First-principles data

Q: What does the study of doping limits (r2SCAN+rVV10, against HSE06's band edges) give for Cu2InBSe4 (I-42m)?
A: The p-type doping limit above the VBM is -0.50 eV and the depth of the n-type pinning level below the bottom of the conduction band is 0.44 eV.

Task: estimate the r2SCAN+rVV10 result for a neutral Te vacancy in TlY3Te2 (Immm).
Answer: total magnetic moment change ΔM upon vacancy formation 0.00 μB

Q: What does r2SCAN give for Rh28B12S (P3m1, no. 156) (spin-restricted)?
A: The D_calc is 10.53 g/cc, the atomisation energy per atom is 5.82 eV atom⁻¹ and the density of states at the Fermi level is 1.056 per eV per atom.

Q: What does r2SCAN+U+rVV10 give for spinel Ag2MoO4?
A: The compression modulus is 92 GPa.

Q: What does the study of a defect (r2SCAN, against HSE06's band edges) give for a Ta dopant on a Th site in Th2Se5 (Pbcn, no. 60)?
A: The defect formation energy at mid-gap under the most favorable growth conditions is 2.79 eV.

Q: What does r2SCAN give for a (0001)-oriented Ho5Tl4 surface (P6_3/mcm, no. 193)?
A: The E_vac − E_F is 3.12 eV.

Task: estimate the HSE06 result for YBiO3 (R3c, no. 161).
Answer: computed VBM–CBM gap 4.30 eV
When YBiO3 (defective fluorite-type cubic, Fm-3m) is measured, the smallest direct gap is 3.6 eV (film, spectroscopic ellipsometry and optical transmission).

Q: What does r2SCAN+rVV10 give for a (100)-oriented Ba2PrRuO6 surface (C2/m, no. 12) (remark: from the mean of two faces 1.0 eV apart; about 1.5 eV more on a face of like energy; 4f levels left out)?
A: The electron affinity χ from a semilocal functional is 2.90 eV and the ionization potential (semilocal DFT) is 3.98 eV.

Q: What does r2SCAN give for HfCrB4 (Pbam, no. 55)?
A: The computed VBM–CBM gap is 0.00 eV.

Task: estimate the optB86b-vdW result for ZrNF (P2_1/m, no. 11).
Answer: magnetic moment 0.00 μ_B/atom

Q: What does r2SCAN give for L12 MnPt3?
A: The compression modulus is 228 GPa.

Q: What does r2SCAN give for a (001)-oriented GdCo2Ni2B surface (Cmm2, no. 35)?
A: The H adsorption energy (r2SCAN) is -0.99 eV, the N adsorption energy (r2SCAN) is -1.24 eV and the hydrogen adsorption energy minus nitrogen adsorption energy with the r2SCAN meta-GGA functional is 0.25 eV.